Simulation summary

With PBEsol+D3, we obtain for InSbSeTe₂ [R3m, #160] (-1.5% strain applied along the [1-100] axis) a computed bandgap of 0.00 eV. With PBE, we obtain for Pt₃Cd₃SnSb [Pm, #6] ((100) in-plane biaxial strain of +1%) (remark: doubtful) a density of states within about 0.2 eV of the Fermi energy of 0.294 states/eV per atom. Calculations on Pb₃Sn₂O₇ [Cmcm, #63] with LDA (remark: doubtful: it includes the strain energy of another functional's geometry) yield a formation energy from the elements of -1.60 eV per atom. With PBEsol, we obtain for PbIn₂O₄ [Ama2, #40] (remark: doubtful) an electron effective mass m* of 0.95 m₀. Calculations on Ba2BiTaO6 [C2/m] with PBEsol yield a computed lowest direct bandgap of 2.436 eV. When Ba2BiTaO6 (R-3) is measured, the band gap is 3.2 eV (film, 40 nm, optical absorption). Calculations on In₄SeS₃ [P3m1, #156] with PET-MAD-S 1.6+D3(BJ) (machine-learned potential) yield a formation energy from the elements of -0.74 eV per atom. Calculations on cubic BTO [Pm-3m, #221] ((001) in-plane biaxial strain of -2.4%) with PBEsol yield an electron effective mass m* of 0.56 m₀. When unstrained BaTiO3 (phase not stated) is measured, the electron mass is 10 m_e (smallest effective mass, slightly oxygen-deficient). Calculations on SrMg [Pm-3m, #221] with LDA (remark: without LO-TO splitting) yield an ω_max(Γ) of 175 cm⁻¹. With GW (G₀W₀@PBE), we obtain for ZrO2 [P42/nmc] a computed bandgap of 5.52 eV. Experiment gives it a band gap of 5.8 eV (tetragonal). Calculations on MgHgS₂ [P4/mmm, #123] with PBEsol yield an average volume per atom of 19.2 Å^3/atom. Calculations on β-nickel diarsenide ((001) in-plane biaxial strain of +1.6%) with PBE yield a computed bandgap of 0.00 eV. As measured, unstrained NiAs2 (β, rammelsbergite, marcasite type, Pnnm) has a band gap of 0.05 eV (ceramic, thermal gap, approximate, from data at 400-500 K, resistivity vs temperature). Calculations on Cd₃ZnTe₄ [Cm, #8] ((001) in-plane biaxial strain of -1.5%) with PET-OMAD-S (machine-learned potential) yield a total energy per atom referenced to zero strain of 2.689 meV/atom and a mean in-plane stress σ∥ (positive = tensile) of -0.884 GPa. With vdW-DF2, we obtain for Sn2Ge3Si3 [Cm] (+0.5% uniaxial strain along [100]) an average volume per atom of 28.2 Å^3/atom. With LDA, we obtain for CdCl2 [R-3m] (-1.5% biaxial strain in the (0001) plane) a lowest ω_opt(Γ) (< 0 if imaginary) of 135.9 cm⁻¹. With LDA, we obtain for Ca₂In₂O₅ [I4/mmm, #139] a formation energy from the elements of -2.05 eV per atom. Calculations on hcp copper with EAM (force field) (remark: without LO-TO splitting) yield an ω_max(Γ) of 260 cm⁻¹. With PET-OMat-S (machine-learned potential), we obtain for IrNiAs [P4/nmm, #129] (remark: without LO-TO splitting) an ω_max(Γ) of 310 cm⁻¹. Calculations on titanium orthosilicate (TiSiO₄) [F-43m, #216] with PBE yield a crystal density of 1.851 g/cm³, an average nearest-neighbor distance of 1.662 Å, a lattice parameter a of 7.948 Å and an average of the 4 shortest interatomic distances from the Ti site of 1.809 Å. Calculations on B4 zinc(II) oxide (+2% strain applied along the [1-100] axis) with Tersoff (force field) yield an average volume per atom of 11.8 Å^3/atom. Experiment gives unstrained ZnO (P63mc) a volume of 11.90 Å³/atom (298 K, diffraction). With PET-OMat-S (machine-learned potential), we obtain for B2 YAu [Pm-3m] an aggregate compressional wave velocity VP of 3.394 km s⁻¹, a transverse wave speed cT in a polycrystalline solid of 1.614 km s⁻¹ and a θD from the mean sound velocity of 189.0 K. Calculations on LiNbO3-type zinc metastannate (-1% strain applied along the [11-20] axis) with MACE-MPA-0 (machine-learned potential) yield a total energy per atom referenced to zero strain of 0.748 meV/atom and a σ_uniaxial (tensile > 0) of -2.036 GPa. Calculations on tetratin triphosphide (Sn₄P₃) [R-3m, #166] (+0.75% strain applied along the [11-20] axis) with PBE yield a lattice parameter a of 4.012 Å, a unit cell dimension c of 35.94 Å, a crystal density of 5.618 g/cm³, an average nearest-neighbor distance of 2.734 Å, a shortest Sn–X distance (X in the first shell) of 2.687 Å and a distance from Sn to its farthest first-shell neighbor of 2.981 Å. In experiments on unstrained Sn4P3 (As3Sn4 type, R-3m), a = 3.968, c = 35.331 Å (X-ray diffraction) and the density is 5.87 g/cm³ (X-ray diffraction). Calculations on BeCd₄Zn₃Te₈ [Pm, #6] ((100) in-plane biaxial strain of -1%) with LDA yield a lattice parameter a of 7.595 Å, a length of lattice vector b of 4.276 Å, a unit cell dimension c of 14.15 Å, a crystal density of 6.057 g/cm³, an average nearest-neighbor distance of 2.589 Å and a shortest Zn–X distance (X in the first shell) of 2.573 Å. With PBEsol, we obtain for Co4GeSi [R-3m] a magnetic moment of 0.21 μ_B/atom. With HSE06, we obtain for NaLiY₂S₄ [P-1, #2] (P-1 ordering) (remark: doubtful: it includes the strain energy of another functional's geometry) an E − E(C2/m ordering) of 21.84 meV/atom. Calculations on 2H-silicon carbide (B4-type starting model) with LDA (remark: doubtful: it includes the strain energy of another functional's geometry) yield a relative total energy (P63mc phase taken as zero) of 3.16 meV/atom. With rev-vdW-DF2, we obtain for NbPtS2Se2 [P3m1] a C33 of 37.31 GPa, a C44 of 18.94 GPa and a VRH Poisson's ratio of 0.234. Calculations on NiCdPb8 [C222] with PET-OMat-S (machine-learned potential) yield a lowest ω_opt(Γ) (< 0 if imaginary) of 19.88 cm⁻¹. With PBEsol, we obtain for BaSrRu₂O₆ [Fm-3m, #225] ((111) in-plane biaxial strain of -1%) a lattice parameter a of 7.870 Å, a crystal density of 7.130 g/cm³, an average nearest-neighbor distance of 2.127 Å, a shortest O–X distance (X in the first shell) of 1.967 Å, a distance from O to its farthest first-shell neighbor of 1.968 Å and a strain along the (111) plane normal of 0.889 %. Calculations on Zn₅S₃SeTe [Imm2, #44] ((001) in-plane biaxial strain of -0.5%) with HSE06 yield a computed lowest direct bandgap of 2.186 eV. With PBE, we obtain for HfSi₃O₈ [C2, #5] (remark: doubtful: it includes the strain energy of another functional's geometry) a formation energy from the elements of -2.80 eV per atom. With MACE-MPA-0 (machine-learned potential), we obtain for lambda-tantala (pressure: 10 GPa) a relative enthalpy ΔH vs. the I4/mmm polymorph of -469.9 meV/atom.